Simulation summary

Experimentally, BaTeO4 (P21/c) has a volume of 16.71 Å³/atom (295 K, diffraction). With GGA-PBEsol, we obtain for BaTeO4 (space group F-43m) a volume per atom of 21 A^3/atom.
With GGA-PBE, we obtain for Pb3HfZr2O9 (space group Cmmm) a volume per atom of 15 A^3/atom.
Calculations on In7GaTeSe7 (space group P3m1) with PBE+D3(BJ) yield a volume per atom of 29 A^3/atom.
Calculations on HfSiCSn (space group P3m1) with rev-vdW-DF2 yield a ΔHf of 0.5 eV per atom.
With RPBE+D3(BJ), we obtain for AlB3Sb4 (space group P-43m) (+6.75% shear strain between [001] and [110]) a calculated E_gap of 0.0 eV.
With rSCAN, we obtain for WMoTe4 (space group P-6m2) (remark: doubtful: it includes the strain energy of another functional's geometry) a ΔHf of -0.2 eV per atom.
Calculations on NaLaHf2O6 (space group Amm2) (started as Amm2) with GGA-PBE yield a lattice parameter along the a axis of 8.278 Å, a cell parameter along the b axis of 5.768 Å, a c-axis lattice parameter of 5.835 Å, a density ρ of 7.330 g/cm3, a mean nearest-neighbour distance of 2.141 Å and a minimum distance from Hf to any other atom of 2.033 Å.
With AM05, we obtain for Al2ScInN4 (space group P2/m) (remark: doubtful) a reciprocal of the direction-averaged inverse hole effective mass of 0.551 m0.